At the GGA-PBE level, GaAlO<sub>3</sub>(11-20) (R3c) (9.9 Å film) shows an IP of 7.06 eV. At the GGA-PBE level, Sb substituting for Si (next to 6 Co, 1 Ir and 6 Si) in Co3IrSi4 (R3) (1 in 16) shows a lattice parameter a of 6.451 Å, a cell parameter along the c axis of 7.977 Å, an average distance from the impurity site to the 13 nearest atoms of 2.713 Å and a per-atom volume change ΔV/V<sub>0</sub> of 2.456 %. According to r²SCAN, Y<sub>2</sub>AlSi<sub>2</sub> (C2/m) has an electronic DOS in a window of about ±0.4 eV centered on the Fermi energy of 0.396 states/eV per atom. At the revPBE+D3(BJ) level, a 2D form of β-GaS (P6<sub>3</sub>/mmc) (1 layer) shows an IP of 6.22 eV. In the lab, GaS (P63/mmc) shows an ionisation energy of 6.5 eV (ultraviolet photoemission in ultrahigh vacuum). At the GGA-PBE level, S substituting for Sb in ordered In<sub>0.5</sub>Al<sub>0.5</sub>P<sub>0.5</sub>Sb<sub>0.5</sub> (R3m) (1 in 7) shows a lattice parameter a of 4.227 Å, a cell parameter along the c axis of 21.27 Å, an average distance from the impurity site to the 4 nearest atoms of 2.588 Å and a per-atom volume change ΔV/V<sub>0</sub> of -2.143 %. At the r²SCAN level, RuNiGe<sub>2</sub>(001) (P2<sub>1</sub>) (9.5 Å film) shows an electronic DOS in a window of about ±0.2 eV centered on the Fermi energy of 0.526 states/eV per atom. At the SevenNet-l3i5 (machine-learned potential) level, ordered Mg<sub>0.75</sub>Zn<sub>0.25</sub>Se<sub>0.5</sub>S<sub>0.5</sub> (P4/mmm) shows a cell volume per atom of 19.1 Å³ per atom. At the GGA-PBEsol level, O substituting for N in rocksalt ZrN (Fm-3m) (1 in 16) shows a substitution energy E<sub>sub</sub> of -1.43 eV. At the GGA-PBE level, NbWO<sub>4</sub>(100) (Cmmm) (10.6 Å film) shows an average nearest-neighbor distance of 1.974 Å, a slab thickness d between the centres of the outermost atoms of 9.886 Å and a shortest nearest-neighbor distance of 1.856 Å. At the PET-OMat-S (machine-learned potential) level, Mn substituting for Hf in HfIr<sub>3</sub> (Pm-3m) (1 in 8) shows a substitution energy E<sub>sub</sub> of 2.88 eV. According to LDA, ordered Zr<sub>0.5</sub>Ti<sub>0.5</sub>O<sub>2</sub>(100) (P2<sub>1</sub>) (4.8 Å film) has an IP of 7.60 eV. According to GGA-PBEsol, Sb substituting for Ge (site 1 of 2) in ordered Ge<sub>1.5</sub>Si<sub>1.5</sub>N<sub>4</sub> (C2) (1 in 6) has a lattice parameter a of 9.438 Å, a b lattice parameter of 6.751 Å, a cell parameter along the c axis of 6.568 Å, an average distance from the impurity site to the 4 nearest atoms of 2.058 Å and a per-atom volume change ΔV/V<sub>0</sub> of 3.394 %. According to GGA-PBEsol, Ni2GeSi (P21) has an electronic DOS in a window of about ±0.2 eV centered on the Fermi energy of 0.357 states/eV per atom. According to GGA-PBEsol, Ti<sub>2</sub>Pd<sub>3</sub>Si<sub>2</sub> (R3m) has an enthalpy of formation of -0.64 eV per atom. According to PET-OMat-S (machine-learned potential), a neutral Si vacancy (site 1 of 2) in SnGe3Si2N8 (Pm) (28-atom cell, from the pure elements) has a formation enthalpy of 10.89 eV. According to r²SCAN, ordered W<sub>0.75</sub>Mo<sub>0.25</sub>Ge<sub>0.5</sub>Si<sub>1.5</sub> (Imm2) has an electronic DOS in a window of about ±0.4 eV centered on the Fermi energy of 0.114 states/eV per atom.